Computed values

Crystal & System & experimental value & Theory & Remark & Result \\
\hline
Mg-doped layered hexagonal ZnO (16.7% of cation sites, layers held flat) & epitaxial constraint: wurtzite-phase (0001), biaxial strain 0%, single quasirandom configuration, Zn40Mg8O48 & - & DFT (r2SCAN) & the same calculation in HSE06 missed its lab check & computed band gap (counting any defect levels) 1.92 eV \\
rock salt Al0.83Sc0.17N with Y on 8.33% of the cation sites & stress-free, one quasi-random Al36Sc8Y4N48 cell & - & DFT (r2SCAN) & the same calculation in HSE06 missed its lab check & computed band gap (counting any defect levels) 1.93 eV \\
anatase-type SnO2 & - & SnO2 (P42/mnm): band gap = 3.5 eV (approximate) & DD-PBE0 on r2SCAN+rVV10 geometries & - & computed band gap 4.09 eV \\
polar orthorhombic (Pca21) Hf0.5Zr0.5O2 with Zn on 3.12% of the cation sites and compensating vacancies on 1.56% of the O sites & stress-free, one quasi-random Zr16Hf15ZnO63 cell, uniform polarization reversal with the polar and spacer layers swapping roles & - & HSE06 on r2SCAN+rVV10 geometries & another path to the same state is lower & computed band gap (at the transition state) 5.25 eV \\
orthorhombic LaLuO3 & - & optical gap = 5.6 eV (at an unstated temperature, on a single crystal) & r2SCAN+rVV10 & this method missed its lab check; 4f levels left out & computed band gap 5.12 eV \\
vacancy-compensated, anion-doped Pca2₁ Hf0.5Zr0.5O2 with N on 3.12% of anion sites and 1.56% of O sites empty & zero stress, one Hf16Zr16O61N2 SQS supercell, coherent switching, oxygen moving across the cation planes, Pbcm pathway & - & HSE06 on r2SCAN+rVV10 geometries & - & computed band gap (at the transition state) 4.12 eV \\
polar orthorhombic HfO2 (space group Pca2₁) & coherent (nucleation-free) switching through Pbcm, oxygen shifting across the cation planes, (101) film, 0% biaxial strain & - & HSE06 on r2SCAN+rVV10 geometries & - & computed band gap (at the transition state) 5.88 eV \\
bilayer 3R-WS2 with stacking sequence AbA-BcB from bottom to top & strain: +4% biaxial, stacking order: bottom → top, anions: uppercase & - & rev-vdW-DF2 with spin-orbit coupling & not checked against measurements & computed band gap 0.54 eV \\
cubic zinc-blende AlN with 8.33% of the cations substituted by Yb & zero stress, one Al44Yb4N48 special quasirandom structure (SQS) & - & DFT (LDA) & the same calculation in HSE06 missed its lab check; 4f levels left out & computed band gap (counting any defect levels) 3.02 eV \\
B-doped layered hexagonal AlN (2.08% of cation sites, layers held flat) & zero stress, one Al47BN48 special quasirandom structure (SQS) & - & HSE06 on r2SCAN+rVV10 geometries & this method missed its lab check & computed band gap (counting any defect levels) 4.52 eV \\
rutile TiO2 with 2 Al for Ti and 1 O vacancy in 8 formula units & lowest arrangement found, (100) film at +2% biaxial strain, space group P1 & - & DFT (PBEsol) & not checked against measurements & computed band gap 2.22 eV \\
(010) 180° domain wall in orthorhombic Pca21 Hf0.5Zr0.5O2 & with the tetragonal pattern kept and the polar layers in register, cations ordered in planes that alternate along c, at -2% biaxial strain across the polar axis & - & HSE06 on r2SCAN+rVV10 geometries & not checked against measurements & computed band gap (of a single domain, on the supercell's k-mesh) 5.64 eV; computed band gap (with the walls, on the supercell's k-mesh) 5.53 eV; valence band edge relative to a single domain's 0.13 eV; conduction band edge relative to a single domain's 0.01 eV \\
Pca2₁ ZrO2 with 6.25% Y on cation sites, compensated by vacancies on 1.56% of O sites & film constrained in plane to the (111) net of the polar phase, biaxially strained by -3%, own lowest-energy orientation, alloy modeled by one Zr30Y2O63 SQS & - & HSE06 on r2SCAN+rVV10 geometries & not checked against measurements & computed band gap (counting any defect levels) 4.79 eV \\
rutile-phase TiO2 with 1 substitutional Si on the Ti sublattice per 8-formula-unit supercell & pseudomorphic (110) layer, equibiaxial strain 0%, crystal symmetry C2/m & - & HSE06 on r2SCAN+rVV10 geometries & not checked against measurements; for one orientation of the dopants & computed band gap 3.43 eV \\
Pca2₁ Hf0.5Zr0.5O2 with 6.25% Y on cation sites, compensated by vacancies on 1.56% of O sites & uniform switching with polar-spacer interchange, (111) film, ε_biax = +3%, one quasirandom Hf15Zr15Y2O63 cell & - & HSE06 on r2SCAN+rVV10 geometries & the band's highest image may be no saddle & computed band gap (at the transition state) 5.04 eV \\
Hf0.5Zr0.5O2 in the tetragonal P42/nmc phase with 6.25% titanium substitution on the cation sublattice & film constrained in plane to the (111) net of the polar phase, biaxially strained by +2%, own lowest-energy orientation, alloy modeled by one Hf15Zr15Ti2O64 SQS & - & r2SCAN+rVV10 & not checked against measurements; the tetragonal cell is distorted, and is tetragonal only on average & computed band gap (counting any defect levels) 3.79 eV \\